Simulation summary

Calculations on Ti2PbSrO6 (Fm-3m) with DFT-PBE yield a bulk modulus of 171 GPa.

Calculations on Sn5Mn6YGe (P-6m2) with MACE-MPA-0 (machine-learned potential) yield a bulk modulus of 70 GPa.

With PET-OMat-S (machine-learned potential), we obtain for ordered BaSe0.75S0.25 (Pm-3m) a bulk modulus of 37 GPa.

With SevenNet-l3i5 (machine-learned potential), we obtain for ZnMg2Si2GeP6 (Cm) a bulk modulus of 57 GPa.

Calculations on Sn4S3Se5 (Cm) with PBE+D3 yield a bulk modulus of 31 GPa.

Calculations on CdZnGeO4 (Pmma) with DFT-PBE yield a bulk modulus of 141 GPa.

With DFT-PBEsol, we obtain for rock-salt SnSe (Fm-3m) a bulk modulus of 58 GPa. In experiments on SnSe (Pnma), the bulk modulus is 31 GPa (isothermal).

Calculations on In2AlAs2Sb (P3m1) with DFT-PBEsol yield a bulk modulus of 54 GPa.

Calculations on ordered HgS0.5Se0.5 (P3m1) with PET-MAD-S 1.6 (machine-learned potential) yield a bulk modulus of 50 GPa.

With MACE-MPA-0 (machine-learned potential), we obtain for BiGaFeMn (Pmn21) a bulk modulus of 58 GPa.

Calculations on Al4InP3As2 (Cm) with PET-OMat-S (machine-learned potential) yield a bulk modulus of 71 GPa.

With SevenNet-l3i5+D3(BJ) (machine-learned potential), we obtain for GaAl2InAs3Sb (Cm) a bulk modulus of 60 GPa.

With MACE-MPA-0 (machine-learned potential), we obtain for GdAl2GaO6 (Cm) a bulk modulus of 143 GPa.

With DFT-PBEsol, we obtain for Ti (Fm-3m) a bulk modulus of 114 GPa. When Ti (α (hcp), P63/mmc) is measured, the bulk modulus is 105.1 GPa.

With SevenNet-l3i5 (machine-learned potential), we obtain for ordered Al0.75In0.25N (Cmmm) a bulk modulus of 240 GPa.

With DFT-PBEsol, we obtain for NbTaLi2O6 (R3) a bulk modulus of 88 GPa.